{"compound": "ferroelectric LiNbO3", "system": "-1% biaxial strain in the (11-20) plane", "method": "evGW@r2SCAN", "calculated band gap [eV]": 5.96, "measured": "unstrained LiNbO3 (ferroelectric, congruent, R3c): optical gap = 3.94 eV (UV-VIS absorption)"}
{"compound": "MgSi2", "space_group": "R-3m", "method": "r2SCAN", "density of states within about 0.2 eV of the Fermi energy [states/eV per atom]": 0.240, "⟨v_F⟩ [10⁵ m/s]": 7.833, "directionally averaged bare plasma frequency [eV]": 4.754, "bare in-plane plasma frequency ω_p,ab [eV]": 3.957, "c-axis unscreened plasma energy [eV]": 6.040, "ρ_0λ averaged over transport directions [10⁻¹⁶ Ω m²]": 18.82}
{"compound": "Cd3ZnO4", "space_group": "P-43m", "method": "HSE06", "unit cell dimension a [Å]": 4.943, "calculated density [g/cm³]": 6.415, "average nearest-neighbor distance [Å]": 2.070, "minimum distance from O to its nearest neighbors [Å]": 1.997, "d_max from O to its first coordination shell [Å]": 2.193}
{"compound": "Rb4SSe", "space_group": "R-3m", "method": "r2SCAN+rVV10", "Debye temperature from elastic constants [K]": 145.1}
{"compound": "tetragonal Sr2Mn2OTe2F2", "space_group": "I4/mmm, tetragonal", "system": "-1.5% uniaxial strain along [110]", "method": "PBEsol+SOC", "magnetization M [Bohr magnetons per atom]": 0.00}
{"compound": "tetragonal BaMgAsH", "space_group": "P4/nmm, tetragonal", "method": "LDA", "hole effective mass (harmonic mean over directions) [mₑ]": 0.360}
{"compound": "Ag2InGaF6", "space_group": "C2/m", "system": "on the lattice of Ag2AuGaF6", "method": "B1WC", "calculated smallest valence-to-conduction band gap at the same k-point [eV]": 1.703}
{"compound": "tetragonal SrIrCoB2", "space_group": "I-4m2, tetragonal", "method": "PBEsol", "density of states within about 0.2 eV of the Fermi energy [states/eV per atom]": 0.232, "G_VRH [GPa]": 70.48, "Young's modulus (Voigt–Reuss–Hill average) [GPa]": 172.7, "C11 [GPa]": 268.6, "C12 [GPa]": 91.38, "C13 [GPa]": 37.64}
{"compound": "orthorhombic BaSi6N8O", "space_group": "Imm2, orthorhombic", "method": "PBEsol", "volume [Å³ per atom]": 12.0}
{"compound": "Co6ZnGaSn4", "space_group": "P6/mmm", "method": "PBEsol", "min. optical phonon freq. at Γ (imag. as negative) [cm^-1]": 47.94}
{"compound": "K2AuCuSe2", "space_group": "C2/m", "method": "r2SCAN", "volume [Å³ per atom]": 31.2}
{"compound": "tetragonal ordered Fe4CoSn0.5Si0.5", "space_group": "I4/mmm, tetragonal", "method": "PET-OMat-S (machine-learned potential)", "remark": "without LO-TO splitting", "maximum zone-center phonon frequency (no LO-TO splitting) [cm^-1]": 303}
{"compound": "monoclinic Ca3Sn2PbTe6", "space_group": "C2/m, monoclinic", "system": "-0.5% biaxial strain in the (001) plane", "method": "PET-OMAD-S (machine-learned potential)", "min. optical phonon freq. at Γ (imag. as negative) [cm^-1]": 25.83}
{"compound": "monoclinic SnZrGe2O7", "space_group": "C2, monoclinic", "method": "PBEsol", "remark": "doubtful", "effective mass of electrons [mₑ]": 1.13}
{"compound": "monoclinic Li2ThGeSe4", "space_group": "P2/m, monoclinic", "method": "r2SCAN+SOC", "volume [Å³ per atom]": 23.7}
{"compound": "monoclinic Cu3AsTe2Se2", "space_group": "C2, monoclinic", "system": "+1% uniaxial strain along [001]", "method": "HSE06", "volume [Å³ per atom]": 24.1}
{"compound": "ZnHfF6", "space_group": "R-3", "system": "on the lattice of ZnTiF6", "method": "PBEsol", "remark": "without LO-TO splitting", "maximum zone-center phonon frequency (no LO-TO splitting) [cm^-1]": 648}
{"compound": "orthorhombic Hf3GeO8", "space_group": "Pmmm, orthorhombic", "method": "r2SCAN+D3(BJ)", "remark": "without LO-TO splitting", "maximum zone-center phonon frequency (no LO-TO splitting) [cm^-1]": 868}
{"compound": "post-perovskite CaPtO3", "method": "r2SCANh", "calculated smallest valence-to-conduction band gap at the same k-point [eV]": 2.749}
{"compound": "orthorhombic Al6P5As", "space_group": "C222, orthorhombic", "system": "+1.6% uniaxial strain along [010]", "method": "r2SCAN", "unit cell dimension a [Å]": 5.478, "unit cell dimension b [Å]": 16.78, "lattice constant c [Å]": 5.477, "calculated density [g/cm³]": 2.584, "average nearest-neighbor distance [Å]": 2.382, "minimum distance from Al to its nearest neighbors [Å]": 2.376}
{"compound": "rhombohedral CdGaSbTe", "space_group": "R3m, rhombohedral", "system": "+2.25% biaxial strain in the (0001) plane, other dimensions held", "method": "SevenNet-0 (machine-learned potential)", "remark": "without LO-TO splitting", "maximum zone-center phonon frequency (no LO-TO splitting) [cm^-1]": 150}
{"compound": "rhombohedral Pb4CdSTe4", "space_group": "R-3m, rhombohedral", "system": "at 6 GPa", "method": "PBEsol", "min. optical phonon freq. at Γ (imag. as negative) [cm^-1]": 40.11}
{"compound": "tetragonal Ca8Zn3Ag", "space_group": "P422, tetragonal", "method": "r2SCAN", "volume [Å³ per atom]": 31.0}
{"compound": "monoclinic ordered ZnSiP0.5As1.5", "space_group": "C2, monoclinic", "method": "PBEsol", "remark": "without LO-TO splitting", "maximum zone-center phonon frequency (no LO-TO splitting) [cm^-1]": 452}
{"compound": "orthorhombic W2VSi6", "space_group": "C222, orthorhombic", "method": "OFR2", "density of states within about 0.2 eV of the Fermi energy [states/eV per atom]": 0.280}
{"compound": "1T-TiTe2", "system": "on the lattice of TaTe2", "method": "r2SCAN+SOC", "calculated band gap [eV]": 0.00, "measured": "unstrained TiTe2 (P-3m1): band gap = 0 eV (metallic, no gap)"}
{"compound": "orthorhombic P2S2Se", "space_group": "Immm, orthorhombic", "method": "PET-OMat-S (machine-learned potential)", "E_form [eV atom⁻¹]": 0.14}
{"compound": "monoclinic LaSbO4", "space_group": "C2/c, monoclinic", "method": "HISS", "calculated band gap [eV]": 5.43}
{"compound": "orthorhombic Si7C", "space_group": "Amm2, orthorhombic", "method": "PBEsol", "remark": "doubtful", "intrinsic resistivity at 300 K [micro-ohm cm]": 57.6}
{"compound": "tetragonal MgPt2In", "space_group": "I4/mmm, tetragonal", "method": "HISS+SOC", "volume [Å³ per atom]": 16.2}
{"compound": "LiTlO2", "space_group": "P3m1", "method": "PBEsol", "compression modulus [GPa]": 89}
{"compound": "rhombohedral NaB2NbO6", "space_group": "R-3, rhombohedral", "method": "r2SCAN", "static dielectric constant": 12.8}